When B1 zinc oxide is calculated with DFT-PBEsol, the bulk modulus is 187 GPa. In the lab, it shows a bulk modulus of 194 GPa (powder, 300 K, high-pressure X-ray diffraction).

When RuFe (Cmmm) is calculated with SevenNet-l3i5 (machine-learned potential), the bulk modulus is 293 GPa.

When Cd6Sb3As (R-3m) is calculated with MACE-MPA-0 (machine-learned potential), the bulk modulus is 34 GPa.

When HgCd2S2Se (Imm2) is calculated with SevenNet-0+D3(BJ) (machine-learned potential), the bulk modulus is 54 GPa.

When TaRu11 (R32) is calculated with GFN1-xTB (tight binding), the bulk modulus is 229 GPa.

We ran PET-OMAD-S (machine-learned potential) on Sn5Si3 (P3m1) and found that its bulk modulus is 50 GPa.

We ran PBE+D3 on Hg3STe2 (P3m1) and found that its bulk modulus is 42 GPa.

We ran DFT (LDA) on Cs2SnCdCl6 (P4/mmm) and found that its bulk modulus is 34 GPa.

We ran DFT (r2SCAN) on NaTiAs (P4/nmm) and found that its bulk modulus is 49 GPa.

We ran DFT-PBEsol on LiAgCl2 (P4/mmm) and found that its bulk modulus is 48 GPa.

When GaIn4As5 (Cm) is calculated with PET-OMAD-S (machine-learned potential), the bulk modulus is 54 GPa.

When PbCl2 (Fm-3m) is calculated with DFT (r2SCAN), the bulk modulus is 43 GPa. Experiment gives PbCl2 (Pnma) a bulk modulus of 34 GPa.

When Ge3SiC (R3m) is calculated with PET-OMat-S (machine-learned potential), the bulk modulus is 81 GPa.

We ran DFT-PBE on BAlSb2 (R3m) and found that its bulk modulus is 62 GPa.

We ran DFT-PBE on Sn2SeTe (R-3m) (on the lattice of Pb2SeTe) and found that its bulk modulus is 32 GPa.

When Sn3S2Se (P-3m1) (on the lattice of Pb3S2Se) is calculated with MACE-MPA-0 (machine-learned potential), the bulk modulus is 36 GPa.

We ran DFT (r2SCAN) on Hg4Se3Te (P3m1) (using the Cd4Se3Te cell parameters) and found that its bulk modulus is 52 GPa.

When Sn4Ge9Si3 (P3m1) is calculated with PET-MAD-S 1.6 (machine-learned potential), the bulk modulus is 57 GPa.

We ran DFT (r2SCAN) on MoPb2 (P6222) and found that its bulk modulus is 100 GPa.

We ran PET-OMat-S (machine-learned potential) on Ti2NBr (P-6m2) and found that its bulk modulus is 122 GPa.

When ScIn3O6 (P-3m1) is calculated with MACE-MPA-0 (machine-learned potential), the bulk modulus is 147 GPa.

We ran PET-OMat-S (machine-learned potential) on CdMg2CoO4 (Pm) and found that its bulk modulus is 109 GPa.

We ran r2SCAN+rVV10 on vanadium diboride (VB2) (P63/mmc) and found that its bulk modulus is 277 GPa. Experimentally, VB2 (P6/mmm) has a bulk modulus of 262 GPa (high-pressure X-ray diffraction).

When ScInO3 (Pm-3m) is calculated with SevenNet-0 (machine-learned potential), the bulk modulus is 124 GPa.

When face-centered cubic platinum is calculated with DFT-PBE, the bulk modulus is 249 GPa. Experiment gives it a bulk modulus of 277 GPa (equation of state from compression to 100 GPa).

When Ga3Al3N2As4 (P3m1) is calculated with MACE-MPA-0 (machine-learned potential), the bulk modulus is 75 GPa.

We ran MACE-MPA-0 (machine-learned potential) on Co3Bi2P2 (C2/m) and found that its bulk modulus is 59 GPa.

We ran SevenNet-l3i5 (machine-learned potential) on Sc5InN6 (C2/m) and found that its bulk modulus is 190 GPa.

When scandium nitride (ScN) (Fm-3m) (using the InN cell parameters) is calculated with DFT (r2SCAN), the bulk modulus is 137 GPa. When ScN (Fm-3m) is measured, the bulk modulus is 221 GPa (powder, synchrotron XRD in a diamond anvil cell to 53.9 GPa).

We ran DFT (r2SCAN) on SnSiO4 (Cmmm) and found that its bulk modulus is 260 GPa.

When zinc germanium nitride (ZnGeN2) (P3m1) (using the ZnSnN2 cell parameters) is calculated with DFT-PBEsol, the bulk modulus is 68 GPa.

When Ni4GeSi3 (R3) is calculated with SevenNet-0 (machine-learned potential), the bulk modulus is 173 GPa.